Computed values

Compound & Symmetry & Case & Functional & Remark & Result & measured \\
\hline
FeCeGe₃ & I4mm, #107 & - & GGA-PBE & - & enthalpy of formation -0.5 eV/atom & - \\
MoSmO₄Cl & C2/m, #12 & - & HSE & 4f levels left out & calculated smallest direct gap 4.32 eV & - \\
Co₃Fe₂Sc & P6/mmm, #191 & - & GGA-PBE & - & enthalpy of formation -0.1 eV/atom & - \\
FeIrO4 & Cmmm & - & r²SCAN & - & mean atomic volume 10 Å³ per atom & - \\
SnPtIrHf & P6₃/mmc, #194 & - & r²SCAN & - & enthalpy of formation -0.7 eV/atom & - \\
FePO₄ & P6₃, #173 & - & r2SCAN+U & - & enthalpy of formation -2.2 eV/atom & FePO4 (heterosite, Pnma): formation enthalpy -299.6 kcal/mol \\
rock-salt LaN & Fm-3m & - & r²SCAN & - & calculated density 6.80 g/cm^3; cohesive energy of the solid 5.88 eV/atom & density 6.73 g/cm³ (cubic, 298 K), cohesive energy 289 kcal/mol, or 6.27 eV per atom (six-coordinate structure) \\
SbBrF₂ & I4̄, #82 & - & r2SCAN+D4 & - & mean atomic volume 26 Å³ per atom & - \\
GdTe₂O₅Cl & Pmma, #51 & - & r2SCAN+rVV10 & - & largest site-resolved magnetic moment 6.92 μB; volume magnetization μ_0M 0.00 T; energy gain of the FM state over the most stable alternative spin configuration 0.0 meV per magnetic atom & - \\
BaZnC₂O₆ & P2₁2₁2₁, #19 & - & an optimally tuned hybrid (PBE-based, with a spin-orbit correction) & - & calculated E_g,dir − E_g,fund (OT hybrid functional) 0.07 eV & - \\
Al₂NiFeSi & P3m1, #156 & - & r²SCAN & - & net magnetization 0.2 μB/atom & - \\
Mn₂TeO₆ & P312, #149 & - & r2SCAN+U & - & signed distance to the hull of all other phases (positive above) -46 meV/atom & - \\
Ba₂AsF & P4/nmm, #129 & - & r2SCAN+rVV10 & - & net magnetization 0.0 μB/atom & - \\
ScMgB & P63/mmc & no spin & r²SCAN & - & calculated electronic band gap 0.0 eV & - \\
K₂C₂O₅ & P1, #1 & - & HSE & - & calculated electronic band gap 6.9 eV & - \\
Nb₂Ti₂Fe₃O₁₂ & C2/m, #12 & - & GGA-PBE & - & net magnetization 0.0 μB/atom & - \\
2H delafossite AlCuO₂ & - & - & r2SCANh & - & mean atomic volume 10 Å³ per atom & volume 9.99 Å³/atom (diffraction) \\
GaMn₂La₂Ge₃ & I4̄m2, #119 & - & GGA-PBE & - & calculated electronic band gap 0.0 eV & - \\
Pb₂K₂S₃ & C2/c, #15 & - & r2SCAN+rVV10 & - & calculated density 4.45 g/cm^3; cohesive energy of the solid 3.43 eV/atom & - \\
Ni(OH)Cl & R3m & - & GGA-PBE & - & mean atomic volume 13 Å³ per atom & - \\
MnRhAs & Pnma & - & r²SCAN & - & magnetovolume expansion 15.57 %; degree of lattice deformation between the magnetic and nonmagnetic structures 6.67 % & - \\
FeMn₃Nb₂ & C2, #5 & - & r²SCAN & - & calculated density 7.91 g/cm^3; signed distance to the hull of all other phases (positive above) 10 meV/atom; cohesive energy of the solid 4.55 eV/atom; total density of states (TDOS) at E_F 0.85 per eV per atom & - \\
SnThBa₂O₆ & R3̄, #148 & - & HSEsol & - & enthalpy of formation -3.0 eV/atom & - \\
BeCaAsH & P3m1, #156 & - & r2SCAN+rVV10 & - & mean atomic volume 14 Å³ per atom & - \\
Ta₂SrO₆ & P4/mmm, #123 & compare: structure & GGA-PBEsol & - & PBEsol band gap 2.14 eV & Ta2SrO6 (Pnma): band gap 4.4 eV (powder, diffuse-reflection absorption spectroscopy) \\
Cu₂BaSiO₄ & I4/mcm, #140 & - & r²SCAN & - & calculated electronic band gap 2.4 eV & - \\
GeCH6 & R3 & - & r2SCAN+D4 & - & calculated electronic band gap 6.4 eV & - \\
Tl₄SmLi₃ & Cmcm, #63 & - & GGA-PBEsol & - & ΔE(f → empty bands) in the Hubbard-I limit 5.5 eV & - \\
FeCa₂N₂ & C2/m, #12 & - & GGA-PBE & - & net magnetization 0.0 μB/atom & - \\
CoAgF₆ & P1̄, #2 & - & r2SCAN+U & - & net magnetization 0.2 μB/atom & - \\
ZnIr₃ & Pm3̄m, #221 & - & GGA-PBE & - & shear modulus G 88 GPa; Young modulus 238 GPa & - \\
BiCuPd2O6 & Cmmm & - & r2SCAN+rVV10 & - & calculated density 8.06 g/cm^3; signed distance to the hull of all other phases (positive above) 90 meV/atom; cohesive energy of the solid 4.02 eV/atom; total density of states (TDOS) at E_F 0.33 per eV per atom & - \\